Calculated properties

Crystal & Symmetry & Theory & Shear modulus [GPa] & Young's modulus [GPa] & expt. \\
\hline
CdIn2GeN4 & I-42m & r2SCAN+rVV10 & 62 & 165 & - \\
Sn$_3$CuBa & I4mm & r2SCAN+rVV10 & 26.9 & 69.6 & - \\
Hf$_{15}$Ge$_{16}$Bi & Cm & DFT-r2SCAN & 60 & 155 & - \\
rhombohedral C60 polymer (C) & R-3m & r2SCAN+rVV10 & 41 & 98 & C (Fd-3m): shear modulus 535.7 GPa (295 K, Voigt-Reuss-Hill average of measured elastic constants); C (diamond, Fd-3m): Young's modulus 1000 GPa (type IIa) \\
HgPbAg$_2$TeSe$_3$ & Cm & r2SCAN+rVV10 & 10 & 28 & - \\
MoSi2-type CuHf$_2$ & - & DFT-r2SCAN & 60 & 156 & - \\
MoNb$_3$ & Fm$\bar{3}$m & DFT-r2SCAN & 28 & 79 & - \\
Fe$_3$B$_4$ & Immm & DFT-r2SCAN & 162 & 404 & - \\